Ca2Au2Ga3Al (Cm), +3.6% uniaxial strain along [100]
functional: rVV10
theoretical band gap: 0.00 eV

Ni$_2$PtIr$_3$ (P3m1)
functional: HISS
density of states within about 0.2 eV of the Fermi energy: 0.440 states/eV per atom
spin polarization ratio near the Fermi energy: 7.70 %
largest single-site spin moment (m$_{max}$): 1.398 μ_B

MgHf2C (R3m), on the lattice of MgTi2C
functional: SevenNet-0 (machine-learned potential)
bulk modulus K: 121 GPa

SbSe2 (C2/m), +3% biaxial strain in the (001) plane, other dimensions held
functional: TASK
theoretical min. direct gap: 1.650 eV

γ-lithium phosphate, +3% biaxial strain parallel to (010)
functional: r2SCAN
mean atomic volume: 10.1 A^3/atom
lab value: unstrained Li3PO4 (Pnma): volume = 9.85 Å³/atom (diffraction)

cubic perovskite NiTlF$_3$, +1% biaxial strain parallel to (110)
functional: r2SCAN
mean atomic volume: 13.7 A^3/atom

MgCdTe2 (Amm2)
functional: SOGGA
theoretical min. direct gap: 1.410 eV

Ru$_3$NbTa (Cmcm)
functional: PBEsol
ΔH$_f$: -0.15 eV per atom

NiZn$_2$K$_3$Na$_3$O$_6$ (P31m)
functional: PET-OMat-S (machine-learned potential)
remark: without LO-TO splitting
highest Γ-point phonon frequency: 647 cm⁻¹

C$_4$H$_{12}$P$_{10}$S$_8$ (P$\bar{1}$)
functional: r2SCAN+D3(BJ)
ΔH$_f$: 0.00 eV per atom

Cd$_2$BeTe$_2$Se (Cm)
functional: PET-MAD-S 1.6 (machine-learned potential)
mean atomic volume: 28.8 A^3/atom

Au$_3$Mn$_2$ (I4/mmm)
functional: revTPSS
theoretical band gap: 0.00 eV

Ta$_6$CAs$_5$ (Amm2)
functional: optPBE-vdW
density of states within about 0.4 eV of the Fermi energy: 0.630 states/eV per atom

C2H4S2 (Pna21), +1.5% shear strain between [010] and [100]
functional: B3LYP
remark: doubtful: the cell may not be fully relaxed
theoretical min. direct gap: 3.678 eV

GdPdGa (P-62m)
functional: r2SCAN
frequency of the lowest Γ-point optical mode (negative values denote imaginary frequencies): 75.62 cm⁻¹

wurtzite InSb (P63mc)
functional: PBEsol
c$_{44}$: 16.26 GPa
Poisson's ratio (Voigt–Reuss–Hill average): 0.298
Vickers hardness (empirical model): 2.996 GPa
isotropic aggregate V$_P$: 3.489 km/s
shear sound speed (polycrystalline): 1.871 km/s
Θ$_D$ (elastic): 190.8 K
lab value: InSb (F-43m): Poisson's ratio = 0.298 (isotropic average of measured elastic constants), longitudinal speed of sound = 3.7 km/s, transverse speed of sound = 1.91 km/s (293 K); InSb (sphalerite, F-43m): Knoop hardness = 2.2 GPa (25 g load); InSb (zincblende, F-43m): Debye temperature = 200 K (0 K)

Hf6CrOsRu4 (Immm)
functional: PET-OMat-S (machine-learned potential)
Voigt–Reuss–Hill shear modulus: 90.18 GPa
E$_{VRH}$: 231.8 GPa
Poisson's ratio (Voigt–Reuss–Hill average): 0.285
isotropic aggregate V$_P$: 4.641 km/s
shear sound speed (polycrystalline): 2.545 km/s
Θ$_D$ (elastic): 328.1 K

MoSr$_3$Se$_6$ (C2/m)
functional: PBEsol
remark: doubtful: a missing or small moment may come from starting with too little spin, or none
density of states within about 0.2 eV of the Fermi energy: 0.536 states/eV per atom

Ca3YTe4 (Cmmm)
functional: PET-OMAD-S (machine-learned potential)
bulk modulus K: 41 GPa

copper monosulfide (R3m)
functional: PBEsol
mean atomic volume: 16.8 A^3/atom
lab value: CuS (P63/mmc): volume = 17.01 Å³/atom (diffraction)

Lu2NBi (P4/nmm)
functional: rev-vdW-DF2
mean atomic volume: 21.8 A^3/atom

NiCo6Ge (P-6m2)
functional: vdW-DF2
mean atomic volume: 12.0 A^3/atom

B2 uranium monobismuthide
functional: SevenNet-l3i5 (machine-learned potential)
remark: without LO-TO splitting
highest Γ-point phonon frequency: 104 cm⁻¹

InNi$_2$Ce (Fm$\bar{3}$m)
functional: AM05
density of states within about 0.2 eV of the Fermi energy: 1.372 states/eV per atom
average v$_F$: 2.658 10⁵ m/s

HgPb$_3$Te$_4$ (P$\bar{1}$), P$\bar{1}$-type ordering
functional: GFN1-xTB (tight binding)
remark: doubtful
bulk modulus K: 86 GPa

CdCuNaS$_2$ (P3m1), pressurized to 6 GPa
functional: LDA
remark: doubtful: the gap is so narrow that the bands may be inverted
m$_e$*: 0.11 m_0

CdPb$_3$Se$_4$ (I4/mmm), I4mm-type ordering
functional: PBEsol
ΔH$_f$: -0.49 eV per atom

Rh$_6$Ru$_2$Cr (C2/m)
functional: r2SCAN
ΔH$_f$: 0.01 eV per atom

Ir$_2$PdSi$_2$ (P$\bar{3}$m1)
functional: PBEsol
density of states within about 0.2 eV of the Fermi energy: 0.551 states/eV per atom
c$_{11}$: 315.6 GPa
c$_{12}$: 214.1 GPa
c$_{13}$: 179.4 GPa
c$_{33}$: 253.3 GPa
c$_{44}$: 17.91 GPa

Hf5ZrS3 (R3)
functional: SCAN
density of states within about 0.2 eV of the Fermi energy: 0.280 states/eV per atom

RuIr3O8 (Immm), -3% biaxial strain in the (100) plane, other dimensions held
functional: r2SCAN
average distance from each atom to its closest neighbor: 1.914 Å
shortest Ir–neighbor distance in the first coordination shell: 1.915 Å
longest Ir bond length in the first coordination shell: 1.974 Å

ZnLi$_2$GeTe$_4$ (I$\bar{4}$2m)
functional: r2SCAN
mean atomic volume: 29.5 A^3/atom